Calculated properties

At the MACE-MPA-0 (machine-learned potential) level, SrMn$_2$N$_3$ (space group Cmcm, no. 63) (-1.5% (010) biaxial strain) shows a strain energy of 2.376 meV atom⁻¹ and an average in-plane normal stress (+ tensile, − compressive) of -1.855 GPa.
According to GFN1-xTB (tight binding), AlB$_6$N$_7$ (space group R3, no. 146) (remark: doubtful) has an electron band mass of 2.31 mₑ.
At the hybrid DFT (HSE06) level, MgCuInTe$_3$ (space group Cm, no. 8) shows a volume of 31.7 Å^3/atom.
At the hybrid DFT (HSE06) level, α-Sr2VO4 (space group I4/mmm) (+1.5% biaxial strain in the (001) plane) shows a calculated band gap of 0.00 eV. In the lab, Sr2VO4 (I4/mmm) shows a band gap of 0.2 eV (film, optical conductivity).